{"formula": "CsTmZnTe3", "sg": "Cmcm", "measured": "a = 4.347, b = 16.712, c = 11.516 Å (153 K, diffraction, on the paper's own axes)", "xc": "RPBE", "cell parameter a [angstrom]": 4.485, "b lattice parameter [angstrom]": 17.924, "unit-cell edge length c [angstrom]": 11.837}
{"formula": "Heusler Co2TiSn", "sg": "Fm-3m", "measured": "ordered moment = 1.03 μB (for Co, Moment per Co)", "xc": "r2SCAN+rVV10", "local spin moment on Co [μB]": 1.24, "local spin moment on Ti [μB]": 0.22}
{"formula": "alpha-TiPd", "xc": "r2SCAN-L", "formation energy from the elements [eV/atom]": -0.5}
{"formula": "rock-salt rubidium bromide", "measured": "formation enthalpy = -389.2 kJ/mol (298 K, thermochemical table)", "xc": "r2SCAN0", "formation energy from the elements [eV/atom]": -2.0}
{"formula": "Cs2KMnF6", "sg": "Fm-3m", "xc": "LDA", "remark": "in the listed cell's axes, as a mean over any domains of the calculated I4/mmm structure", "elastic stiffness coefficient c11 [GPa]": 93.7, "elastic stiffness coefficient c12 [GPa]": 26.8, "elastic stiffness coefficient c13 [GPa]": 26.8, "elastic stiffness coefficient c33 [GPa]": 93.7, "elastic stiffness coefficient c44 [GPa]": 16.0, "elastic stiffness coefficient c66 [GPa]": 16.0}
{"formula": "filled skutterudite CeFe4P12", "case": "on the r2SCAN structure", "measured": "bulk modulus = 162 GPa (filled skutterudite, high-pressure X-ray diffraction)", "xc": "RPA", "compression modulus [GPa]": 196}
{"formula": "FeGa3 (iron trigallide)", "sg": "P42/mnm", "measured": "Debye temperature = 382 K (single crystal, calorimetric, T^3 term of heat capacity below 3 K)", "xc": "revPBE", "v_L [km s⁻¹]": 5.22, "transverse sound speed c_T [km s⁻¹]": 3.09, "T_D [K]": 399}
{"formula": "ZrSnS3", "sg": "Pnma", "xc": "revPBE+D3", "remark": "the highest of several in any direction", "zone-center LO phonon frequency [1/cm]": 343}
{"formula": "ferroelectric sodium nitrite", "xc": "r2SCAN0", "elastic stiffness coefficient c33 [GPa]": 73.1, "elastic stiffness coefficient c44 [GPa]": 15.7, "elastic stiffness coefficient c66 [GPa]": 10.9}
{"formula": "P-phase sodium niobium oxide", "measured": "smallest direct gap = 4.45 eV (295 K, spectroscopic ellipsometry)", "xc": "PBE0", "computed smallest direct gap [eV]": 4.67}
{"formula": "Ba2YCu4O8 (Y-124)", "sg": "Cmmm", "measured": "bulk modulus = 112 GPa (powder, fitted with B' = 8, high-pressure X-ray diffraction)", "xc": "vdW-DF2, Reuss's bound, as under hydrostatic pressure", "compression modulus [GPa]": 87}
{"formula": "delafossite copper gallium oxide", "measured": "a = 3.028, c = 17.112 Å (diffraction)", "xc": "optB86b-vdW", "cell parameter a [angstrom]": 2.992, "unit-cell edge length c [angstrom]": 17.263}